r2SCAN meta-GGA gives the orthorhombic PrAsTe (102) surface (space group Pnma) a surface energy of 0.72 J/m².

HSE06 hybrid DFT gives monoclinic bismuth manganese scandium oxide (Bi₂MnScO₆) (space group C2/c) a Young's modulus in HSE06 of 147 GPa, a shear modulus of 60 GPa, a bulk modulus of 86 GPa, a shear modulus of the softest plane and direction of 47.7 GPa and a least Poisson's ratio over all directions of 0.052.

r2SCAN meta-GGA gives the cubic CaZrF₆ (100) surface (space group Fm3̄m) an ionization potential of 9.85 eV.

a photovoltaic cell's simulation (drift-diffusion, with HSE06's gap and AMSET on r2SCAN's bands) predicts that monoclinic Ag₂SiS₃ (space group P2₁/c) has a cell efficiency under the laser at 520 nm of 0.00 %.

HSE06 hybrid DFT predicts that cubic Sr₆P₃N (space group Ia3̄) has a calculated least direct gap of 1.53 eV.

r2SCAN+rVV10 predicts that rhombohedral cadmium indium sulfide (Cd₃In₂S₆) (space group R3) has a net magnetic moment of 0.00 μB per atom.

r2SCAN+U with independent particles and HSE06's gap, where absorption reaches 1 per μm predicts that orthorhombic strontium vanadium oxide (SrV₂O₅) (space group Pmmn) (gap: HSE06, wavelength: 589, thickness: 500) (remark: by direct transitions alone, 0.07 eV above the indirect gap) has a photon energy at which absorption reaches 1 per μm of 3.36 eV.

GGA-PBEsol gives the (111) face of tetragonal Ti₂ZnIn intermetallic (space group P4/mmm) a work function of 4.37 eV.

r2SCAN meta-GGA predicts that monoclinic Ni₅O₄(AsO₄)₂ (space group C2/m) has a gain of a non-collinear order over the lowest collinear one of 0.0 meV per magnetic atom, a gain of a non-collinear order with the crystal held of 0.0 meV per magnetic atom, a gain of a non-coplanar order over the lowest flat or collinear one of 0.0 meV per magnetic atom, a gain of the lowest order found, collinear or not, over the try's own of 0.0 meV per magnetic atom, a net moment per magnetic atom with spins free to turn of 0.00 μB and a magnetisation with spins free to turn of 0.00 T.

r2SCAN meta-GGA predicts that wolframite-type InNbO₄ has a bulk modulus of 182 GPa. Measurements on InNbO4 (P2/c) find a bulk modulus of 179 GPa (powder, synchrotron X-ray diffraction under pressure).

r2SCAN meta-GGA gives the (011̄2) face of rhombohedral lithium tantalum oxide (Li₂Ta₄O₁₁) (space group R3̄c) a surface energy of 1.08 J/m².

r2SCAN meta-GGA predicts that the stannite Cu₂ZnGeS₄ (112) surface (space group I4̄2m) (remark: may be polar) has a surface energy of 0.59 J/m².